Calculated properties

At the GGA-PBEsol level, WMoTe4 (P-3m1) (biaxially strained by -0.8% in the (0001) plane) shows a conduction-band effective mass of 0.45 m_e.
According to LDA, Ni2GeSi (Pmc21) (biaxially strained by +1.5% in the (001) plane) has a mean atomic volume of 12.4 Å3/atom.
According to GGA-PBE, Sr5Mn14B6C4 (Fmmm) has a lattice parameter a of 5.349 angstrom, a unit-cell parameter b of 9.495 angstrom and a c-axis length of 28.34 angstrom.
As measured, MnSnO3 (R-3) has a volume of 12.02 Å³/atom (diffraction). At the GGA-PBE level, LiNbO3-type MnSnO3 (remark: not the ground state) shows a mean atomic volume of 12.4 Å3/atom.
In experiments on unstrained Bi (R-3m), the volume is 35.07 Å³/atom (78 K, diffraction). According to GGA-PBE, Bi-IV (biaxially strained by +0.5% in the (001) plane) has a mean atomic volume of 32.8 Å3/atom.
According to SevenNet-l3i5 (machine-learned potential), CdSnO3 (R32) has a mean atomic volume of 13.5 Å3/atom.
According to r²SCAN, B2 CuTi has a theoretical band gap of 0.00 eV.
According to GGA-PBE, HfCr12Al3 (P4/mmm) has a theoretical gap between occupied and unoccupied bands at the sampled k-points (may overestimate the band gap, reported as 0 below 0.1 eV) of 0.00 eV.
According to GGA-PBEsol, Cs2AgYCl6 (Fm-3m) (biaxially strained by -1% in the (001) plane) (remark: without LO-TO splitting) has a maximum zone-center phonon frequency (no LO-TO splitting) of 301 1/cm.
At the revPBE level, L12 AuPd3 shows a mean atomic volume of 16.4 Å3/atom.
In the lab, CdSe (P63mc) shows a C44 of 13 GPa, a Poisson's ratio of 0.37, a longitudinal speed of sound of 3.86 km/s (300 K), a transverse speed of sound of 1.54 km/s (300 K) and a Debye temperature of 181 K. At the r²SCAN+SOC level, wurtzite CdSe (P63mc) shows an elastic stiffness c44 of 12.91 GPa, a VRH Poisson's ratio of 0.368, a polycrystalline longitudinal elastic wave velocity vl of 3.598 km s⁻¹, a S-wave velocity of the polycrystalline material of 1.645 km s⁻¹ and a ΘD (elastic) of 180.0 K.
In the lab, CuBr2 (C2/m) shows a volume of 25.58 Å³/atom (293 K, diffraction). At the PBE+D3(BJ) level, CuBr2 (P4/mmm) shows a mean atomic volume of 29.6 Å3/atom.
According to PBE+D3(BJ), SrPbAsBr (Pmm2) has a mean atomic volume of 42.2 Å3/atom.
At the GGA-PBEsol level, NbPS (Immm) ([100] axis strained by +1.5%, remaining dimensions unchanged) shows an average nearest-neighbor distance of 2.456 angstrom, a d_min(P–first shell) of 2.231 angstrom and a first-shell P bond distance (max.) of 2.580 angstrom.
At the GGA-PBE level, Pb2BiTaO6 (Amm2) shows a conduction-band effective mass of 0.53 m_e.
At the GGA-PBE level, H2PbCo2As2O10 (C2/m) shows a conduction-band effective mass of 1.15 m_e.
According to r²SCAN, K2PdC2 (P-3m1) has a bulk elastic modulus of 38 GPa.
In the lab, CdCuSb (F-43m) shows a = 6.275 Å (cubic). According to GGA-PBE, half-Heusler CdCuSb has a crystal density of 7.586 g/cm^3, an average nearest-neighbor distance of 2.766 angstrom, a lattice parameter a of 6.388 angstrom and a mean distance d_avg of the 4 nearest atoms from the Cd site of 2.766 angstrom.
According to r²SCAN, Mg3ZnO4 (P4/mmm) has a theoretical minimum vertical band gap of 3.984 eV.
At the LDA level, Ge3Si3N8 (Imm2) (biaxially strained by +1.5% in the (001) plane) shows a first-shell Ge bond distance (max.) of 1.986 angstrom and an out-of-plane strain ε⊥ for the (001) orientation of -1.156 %.
At the GGA-PBEsol level, AgCo (R-3m) shows a magnetic moment per atom of 0.87 μB/atom.
According to PBE+D3(BJ), WMoS4 (Pm) (biaxially strained by -1.2% in the (001) plane) has a density of states within about 0.4 eV of the Fermi energy of 0.299 states/eV per atom, a strain-induced change in total energy of 3.798 meV atom⁻¹ and an avg. in-plane stress (+ = tension) of -2.876 GPa.
According to GGA-PBEsol, In8PAs7 (I-42m) has a mean atomic volume of 27.8 Å3/atom.
According to MACE-MPA-0 (machine-learned potential), MgCdZn2O4 (Pm) (+1% uniaxial strain along [001]) has a strain-induced change in total energy of 0.398 meV atom⁻¹ and a uniaxial stress σ (positive in tension) of 0.963 GPa.
At the GGA-PBE level, δ′-Ti2N (I41/amd) (biaxially strained by +1.5% in the (001) plane) shows a density of states within about 0.2 eV of the Fermi energy of 0.482 states/eV per atom, a strain-induced change in total energy of 7.477 meV atom⁻¹ and an avg. in-plane stress (+ = tension) of 6.104 GPa.
According to GGA-PBEsol, K2CuBiCl6 (Fm-3m) has a theoretical minimum vertical band gap of 1.850 eV.
According to MACE-MPA-0+D3(BJ) (machine-learned potential), MgSn3Zn2O6 (Pm) has a bulk elastic modulus of 68 GPa.
Measurements on Ta (P-421m) find a volume of 18.41 Å³/atom (diffraction). At the MS2 level, hcp Ta shows a mean atomic volume of 18.1 Å3/atom.
According to SevenNet-0 (machine-learned potential), InScO3 (R3c) has a mean atomic volume of 12.6 Å3/atom.
According to GGA-PBEsol, Ga2AlPAs2 (P3m1) (biaxially strained by -0.75% in the (11-20) plane) has a direction-averaged hole mass mh (harmonic mean) of 0.153 m_e, a strain-induced change in total energy of 1.239 meV atom⁻¹ and an avg. in-plane stress (+ = tension) of -1.218 GPa.
According to GGA-PBE, MnRu2Co (Imm2) has an enthalpy of formation of 0.17 eV/atom.
At the GGA-PBEsol level, LuYAl2O6 (P4/mmm) shows an enthalpy of formation of -3.31 eV/atom.